Relaxed structures from a DFT study of Ta on Al's site in MgAl2O4 (Fd-3m)

They can include metastable forms and reference structures, such as a clean host or a free molecule. Learned potentials proposed many of the starting structures, and made any amorphous part.

A periodic cell (Al23Mg12O48Ta, charge +1, net moment 1 μB), relaxed in DD-RSH-CAM:
84
Lattice="-8.0847 -4.0424 4.0424 -4.0424 4.0424 8.0847 -4.0424 8.0847 -4.0424" pbc="T T T"
Al -4.016 6.135 -1.948
O -5.93 6.181 -1.906
O -9.969 3.955 -0.117
O -4.155 6.202 -0.076
O -5.957 7.967 -0.11
Al -2.022 2.02 0.009
Al -8.059 4.041 -0.026
Al -6.061 6.064 0
O -3.921 1.905 0.119
O -6.166 4.161 0.109
O -7.968 5.926 0.076
Mg -7.064 1.01 1.013
Mg -11.142 5.042 0.991
Mg -7.065 9.115 0.975
O -3.924 0.111 1.907
O -10.182 1.919 1.917
O -2.136 1.907 1.911
O -7.969 4.13 1.873
O -6.193 5.947 1.905
Al -8.107 5.992 1.948
Al -2.024 0.007 2.025
Al -4.04 2.021 2.021
Al -6.056 4.036 2.017
O -8.228 7.898 1.999
O -8.192 -0.106 2.143
Al -10.053 0.029 2.105
O -5.945 2.136 2.131
O -4.157 3.932 2.135
O -10.026 6.165 2.125
O -12.239 3.955 2.169
Mg -5.052 -1.012 3.018
Mg -5.009 7.04 3
Mg -9.066 3.043 3.051
O -8.207 -1.909 3.917
O -4.159 2.138 3.923
O -5.947 3.923 3.927
O -8.227 6.04 3.856
O -10.055 7.957 3.919
O -9.973 -0.105 3.956
Al -8.083 0 4.042
Al -6.059 2.023 4.033
Al -4.04 4.042 4.038
Al -10.159 5.978 4.016
Ta -8.083 8.084 4.041
O -6.193 0.105 4.128
Al -12.149 4.044 4.068
O -7.958 1.909 4.168
O -10.238 4.13 4.159
O -12.029 5.941 4.162
O -6.111 8.212 4.165
O -7.938 10.129 4.228
Mg -11.113 1.012 5.067
Mg -7.057 5.019 5.068
Mg -11.157 9.129 5.085
O -7.973 0.106 5.942
O -3.932 4.164 5.945
O -10.2 5.953 5.923
Al -6.112 -0.029 5.98
O -6.157 1.877 5.955
O -12.008 4.17 5.962
Al -8.083 2.019 6.068
Al -10.098 4.036 6.071
Al -12.125 6.064 6.063
O -7.938 8.272 6.085
O -9.989 2.135 6.185
O -8.191 3.921 6.181
O -14.05 6.174 6.204
O -5.965 6.208 6.172
O -12.242 7.957 6.165
Mg -9.101 -1.01 7.072
Mg -5.066 3.066 7.059
Mg -9.101 7.055 7.11
O -8.198 2.136 7.969
O -9.987 3.933 7.969
O -12.221 6.186 7.964
Al -10.104 2.021 8.085
Al -8.083 4.043 8.089
Al -14.091 6.149 8.11
O -10.22 0.11 8.2
O -12.01 1.907 8.2
O -6.175 4.161 8.2
O -10.218 1.907 9.985
Al -10.11 0.007 10.098
Al -12.125 2.024 10.101

A periodic cell (Al23Mg12O48Ta, net moment 2 μB), relaxed in DD-RSH-CAM:
84
Lattice="-8.0847 -4.0424 4.0424 -4.0424 4.0424 8.0847 -4.0424 8.0847 -4.0424" pbc="T T T"
Al -3.999 6.143 -1.96
O -5.934 6.184 -1.915
O -9.941 3.967 -0.129
O -4.167 6.206 -0.073
O -5.974 7.965 -0.105
Al -2.022 2.022 -0.002
Al -8.047 4.043 -0.036
Al -6.061 6.064 0
O -3.924 1.905 0.113
O -6.149 4.163 0.105
O -7.955 5.921 0.072
Mg -7.071 1.017 1.01
Mg -11.153 5.007 0.972
Mg -7.075 9.106 0.999
O -3.929 0.112 1.905
O -2.141 1.907 1.908
O -7.954 4.117 1.859
O -6.189 5.943 1.914
Al -2.026 0.002 2.027
O -10.159 1.947 1.966
Al -4.04 2.021 2.021
Al -6.055 4.04 2.015
Al -8.124 5.984 1.96
O -8.24 7.872 1.98
Al -10.046 0.051 2.078
O -5.939 2.135 2.134
O -4.152 3.93 2.137
O -10.049 6.137 2.076
O -8.174 -0.109 2.155
O -12.254 3.968 2.183
Mg -5.051 -1.016 3.03
Mg -5.039 7.064 3.034
Mg -9.055 3.077 3.07
O -8.299 5.955 3.825
O -8.21 -1.918 3.914
O -4.157 2.137 3.928
O -5.945 3.925 3.93
O -10.145 7.872 3.885
O -9.97 -0.109 3.951
Al -8.083 0 4.042
Al -6.058 2.021 4.044
Al -4.04 4.042 4.043
Al -10.165 5.984 4.001
Ta -8.082 8.086 4.043
O -6.196 0.109 4.133
Al -12.161 4.042 4.078
O -7.955 1.918 4.17
O -10.267 4.117 4.171
O -12.053 5.92 4.17
O -6.02 8.297 4.2
O -7.866 10.215 4.259
Mg -7.079 5.049 5.045
Mg -11.115 1.016 5.054
Mg -11.127 9.106 5.051
O -7.992 0.109 5.929
O -3.929 4.16 5.948
O -10.21 5.943 5.936
Al -6.119 -0.051 6.006
O -6.163 1.878 5.961
O -12.019 4.163 5.975
Al -8.081 2.021 6.067
Al -10.109 4.04 6.07
Al -12.125 6.064 6.063
O -7.925 8.297 6.105
O -9.991 2.135 6.185
O -8.194 3.925 6.179
O -14.04 6.184 6.191
O -5.959 6.207 6.165
O -12.231 7.964 6.152
Mg -9.095 -1.017 7.074
Mg -5.044 3.036 7.082
Mg -9.091 7.064 7.086
O -8.197 2.137 7.968
O -9.989 3.93 7.973
O -12.197 6.207 7.957
Al -10.104 2.021 8.084
Al -8.083 4.042 8.084
Al -14.085 6.143 8.126
O -10.219 0.112 8.196
O -12.011 1.905 8.201
O -6.177 4.16 8.196
O -10.217 1.908 9.984
Al -10.099 0.003 10.099
Al -12.127 2.022 10.102

A periodic cell (Al23Mg12O48Ta, charge -1, net moment 3 μB), relaxed in DD-RSH-CAM with forces of up to 0.27 eV/Å left:
84
Lattice="-8.0847 -4.0424 4.0424 -4.0424 4.0424 8.0847 -4.0424 8.0847 -4.0424" pbc="T T T"
Al -3.982 6.13 -1.954
Al -6.071 8.078 -2.014
O -5.939 6.177 -1.913
O -9.943 3.959 -0.145
Al -8.039 4.039 -0.051
O -4.179 6.223 -0.057
O -5.99 7.966 -0.108
Al -2.012 2.021 0
Al -6.063 6.06 -0.006
O -3.922 1.908 0.108
O -6.138 4.161 0.085
O -7.958 5.909 0.054
Mg -7.086 1.022 1.008
Mg -11.159 4.976 0.966
Mg -7.101 9.08 1.029
O -7.941 4.114 1.831
O -3.935 0.115 1.904
O -2.143 1.906 1.908
O -6.188 5.939 1.898
Al -8.143 5.992 1.945
O -8.307 7.848 1.921
O -10.139 2.018 1.986
Al -4.041 2.024 2.017
Al -6.055 4.046 2.001
O -10.078 6.1 2.046
Al -10.029 0.08 2.096
O -5.938 2.141 2.13
O -4.148 3.931 2.132
O -8.148 -0.109 2.186
O -12.27 3.959 2.181
Mg -5.057 -1.014 3.035
Mg -9.04 3.131 3.085
Mg -5.09 7.088 3.064
O -8.341 5.878 3.784
O -10.204 7.848 3.818
O -8.199 -1.932 3.926
O -4.158 2.14 3.929
O -5.945 3.936 3.926
O -9.939 -0.109 3.977
Al -6.061 2.029 4.047
Al -4.044 4.047 4.042
Al -10.179 5.991 3.982
Al -8.073 0.002 4.052
O -6.205 0.121 4.125
Al -12.175 4.039 4.085
Ta -8.056 8.021 4.069
O -7.952 1.942 4.173
O -10.293 4.114 4.184
O -12.071 5.909 4.167
O -5.916 8.337 4.298
O -7.86 10.188 4.264
Mg -11.117 1.022 5.039
Mg -7.086 5.087 5.039
Mg -11.096 9.08 5.023
O -8 0.122 5.919
O -3.924 4.152 5.949
O -10.227 5.939 5.936
Al -6.113 -0.065 6.012
O -6.167 1.894 5.958
O -12.039 4.161 5.987
Al -8.078 2.029 6.064
Al -10.124 4.046 6.07
Al -12.131 6.06 6.062
O -12.233 7.966 6.135
Al -14.139 8.078 6.054
O -9.995 2.141 6.187
O -8.199 3.936 6.18
O -14.037 6.177 6.186
O -5.933 6.19 6.192
O -7.827 8.338 6.209
Mg -9.061 7.088 7.035
Mg -9.09 -1.014 7.068
Mg -5.033 3.02 7.092
O -12.182 6.223 7.945
O -8.196 2.14 7.967
O -9.993 3.931 7.977
Al -10.108 2.024 8.084
Al -8.083 4.047 8.08
Al -14.079 6.13 8.143
O -10.221 0.115 8.19
O -12.017 1.908 8.203
O -6.176 4.152 8.201
O -10.217 1.906 9.982
Al -12.125 2.021 10.113

A periodic cell (Al23Mg12O48Ta, charge -2, net moment 2 μB), relaxed in DD-RSH-CAM with forces of up to 0.14 eV/Å left:
84
Lattice="-8.0847 -4.0424 4.0424 -4.0424 4.0424 8.0847 -4.0424 8.0847 -4.0424" pbc="T T T"
Al -3.957 6.151 -1.953
Al -6.08 8.075 -2.011
O -5.943 6.181 -1.926
O -3.738 4.365 -1.837
O -9.941 3.965 -0.161
Al -8.02 4.026 -0.087
O -4.197 6.229 -0.058
O -6.016 7.96 -0.113
Al -1.986 2.026 0.017
O -6.121 4.134 0.027
O -7.958 5.897 0.017
Al -6.06 6.036 -0.033
O -3.909 1.913 0.111
Mg -7.097 1.036 0.999
Mg -11.161 4.952 0.964
Mg -7.114 9.068 1.049
O -7.924 4.086 1.774
O -6.187 5.905 1.842
O -3.939 0.123 1.902
O -2.143 1.907 1.914
Al -8.155 5.968 1.905
O -8.3 7.822 1.949
Al -4.041 2.031 2.014
O -10.116 2.089 2.006
Al -6.05 4.039 1.97
O -10.12 6.118 2.005
Al -10.01 0.085 2.115
O -5.932 2.143 2.129
O -4.145 3.934 2.129
O -8.121 -0.097 2.207
O -12.285 3.966 2.184
Mg -5.061 -1.004 3.034
Mg -9.009 3.209 3.115
Mg -5.197 7.059 3.117
O -8.445 5.744 3.676
O -10.176 7.823 3.825
O -4.157 2.148 3.937
O -5.95 3.949 3.923
O -8.16 -1.914 3.965
O -9.916 -0.097 4.004
Al -4.056 4.061 4.045
Al -10.218 5.968 3.972
Al -8.055 0.013 4.069
O -6.188 0.143 4.133
Al -6.06 2.05 4.055
Al -12.211 4.027 4.104
Ta -7.987 7.875 4.143
O -7.945 1.957 4.18
O -10.35 4.086 4.201
O -12.107 5.898 4.167
O -7.857 10.153 4.269
Mg -11.126 1.035 5.026
Mg -7.108 5.249 5.023
Mg -11.076 9.068 5.013
O -7.991 0.143 5.936
O -10.285 5.903 5.939
Al -6.101 -0.068 6.023
O -6.154 1.899 5.971
O -12.098 4.134 6.003
O -3.909 4.149 5.957
Al -14.136 8.075 6.045
Al -8.07 2.049 6.065
Al -10.155 4.039 6.075
Al -12.158 6.035 6.064
O -12.238 7.959 6.109
O -9.997 2.142 6.192
O -8.203 3.947 6.176
O -14.051 6.18 6.182
O -5.854 6.17 6.269
Mg -9.005 7.059 6.921
Mg -9.091 -1.004 7.063
Mg -5.021 3.015 7.104
O -12.184 6.227 7.928
O -8.188 2.147 7.969
O -9.996 3.933 7.98
Al -10.111 2.03 8.084
Al -8.081 4.061 8.069
O -10.223 0.122 8.185
O -12.014 1.913 8.215
O -6.168 4.149 8.216
Al -14.079 6.149 8.167
O -13.966 4.358 8.384
O -10.211 1.907 9.982
Al -12.107 2.026 10.139

A periodic cell (Al23Mg12O48Ta, charge +1, atomic moments summing to 0.8 μB), relaxed in r2SCAN:
84
Lattice="-8.0847 -4.0424 4.0424 -4.0424 4.0424 8.0847 -4.0424 8.0847 -4.0424" pbc="T T T"
Al -4.014 6.148 -1.968
O -5.925 6.169 -1.931
O -9.958 3.964 -0.112
O -4.159 6.18 -0.091
O -5.969 7.96 -0.114
Al -2.025 2.024 -0.002
Al -8.055 4.047 -0.029
Al -6.063 6.064 -0.002
O -3.93 1.911 0.107
O -6.158 4.167 0.11
O -7.968 5.947 0.087
Mg -7.059 1.012 1.01
Mg -11.137 5.04 0.981
Mg -7.041 9.13 0.971
O -3.931 0.105 1.906
O -10.204 1.924 1.946
O -2.138 1.911 1.909
O -7.971 4.123 1.886
O -6.202 5.958 1.927
Al -2.029 0.006 2.013
Al -4.042 2.021 2.019
Al -6.055 4.036 2.025
Al -8.112 5.979 1.964
O -8.164 -0.101 2.145
Al -10.024 0.03 2.067
O -5.947 2.131 2.13
O -4.153 3.937 2.132
O -10.007 6.161 2.092
O -8.205 7.959 2.059
O -12.241 3.962 2.152
Mg -5.055 -1.009 3.021
Mg -5.024 7.053 3.024
Mg -9.074 3.045 3.058
O -8.206 -1.913 3.92
O -9.989 -0.102 3.936
O -4.154 2.131 3.931
O -5.95 3.926 3.936
O -8.274 6.029 3.898
O -10.139 7.895 3.899
Al -8.084 0 4.04
Al -6.059 2.018 4.041
Al -4.038 4.043 4.041
Al -10.183 5.989 4.012
Ta -8.084 8.086 4.041
O -6.18 0.102 4.145
Al -12.156 4.038 4.067
O -7.963 1.913 4.16
O -10.253 4.121 4.15
O -12.06 5.928 4.152
O -6.03 8.274 4.181
O -7.896 10.141 4.183
Mg -11.114 1.009 5.059
Mg -7.059 5.026 5.065
Mg -11.145 9.116 5.057
O -8.005 0.101 5.935
O -10.216 5.95 5.93
Al -6.146 -0.03 6.013
O -6.167 1.879 5.97
O -12.024 4.156 5.964
O -3.931 4.156 5.953
O -7.965 8.21 6.022
Al -8.094 2.023 6.063
Al -10.111 4.035 6.066
Al -12.127 6.063 6.061
O -10 2.131 6.174
O -8.196 3.929 6.17
O -14.037 6.177 6.192
O -5.959 6.206 6.153
O -12.23 7.971 6.159
Mg -9.11 -1.012 7.071
Mg -5.068 3.059 7.058
Mg -9.128 7.04 7.11
O -8.198 2.134 7.967
O -9.996 3.936 7.97
O -12.194 6.199 7.971
Al -10.106 2.021 8.082
Al -8.089 4.042 8.082
Al -14.072 6.138 8.111
O -10.216 0.106 8.195
O -12.013 1.908 8.198
O -6.177 4.159 8.187
O -10.211 1.911 9.991
Al -10.1 0.008 10.099
Al -12.118 2.019 10.102
